When Ba2Bi3 in Immm is calculated with DFT (PBEsol), the computed band gap is 0.00 eV. Measurements on it find a band gap of 0 eV (a metal, no gap). We ran SOGGA on AgSnP in R3m and found that its lowest optical phonon at the zone centre (negative if imaginary) is 51.62 cm⁻¹. When NaAuH2 in R-3m is calculated with DFT-LDA (remark: doubtful: it relaxed to a cell whose proportions differ from the given one's by over 8%), the elastic constant C33 is 83.29 GPa, the elastic constant C44 is 12.08 GPa, the Poisson's ratio (Hill average) is 0.406, the longitudinal speed of sound in a polycrystal is 2.460 km/s, the transverse speed of sound in a polycrystal is 0.979 km/s and the elastic Debye temperature is 142.3 K. We ran r2SCAN meta-GGA on Ba2BiNbO6 in R-3 (biaxially strained by +2% in the (0001) plane) and found that its lattice constant a is 6.217 Å, its lattice constant c is 14.45 Å, its density is 6.927 g/cm³, its mean distance to the nearest neighbour is 2.198 Å, its shortest distance from O to its first shell of neighbours is 2.008 Å and its longest distance from O to its first shell of neighbours is 2.008 Å. When YHfIr2Al in I-4m2 is calculated with optB88-vdW, the energy of formation is -0.93 eV/atom. When KNa2Sc3Se6 in Cm is calculated with LAK (remark: doubtful: it includes the strain energy of another functional's geometry), the energy of formation is -1.75 eV/atom. When ZnAl2Se4 in P-42m is calculated with WC (remark: doubtful: it includes the strain energy of another functional's geometry), the energy of formation is -0.80 eV/atom. When Fe2Pd3Zn in P4/mmm is calculated with DFT (PBEsol), the volume is 13.4 Å³/atom. When RbLiSe in P4/nmm is calculated with SCAN, the energy of formation is -1.38 eV/atom. We ran r²SCAN+rVV10 on NbZrSnSe6 in R3 and found that its density of states within about 0.2 eV of the Fermi level is 0.287 states/eV per atom. We ran PBEsol+DMFT on W3MoN4 in P-6m2 and found that its largest lasting moment of a d shell in the paramagnet is 0.131 μB, its largest instantaneous moment of a d shell is 1.712 μB and its mass enhancement of the quasiparticles is 1.041. When AgInGa4S4Se4 in P-42m (sheared by +1.5% between the [110] and [001] axes) is calculated with DFT (PBEsol), the lowest optical phonon at the zone centre (negative if imaginary) is 39.91 cm⁻¹.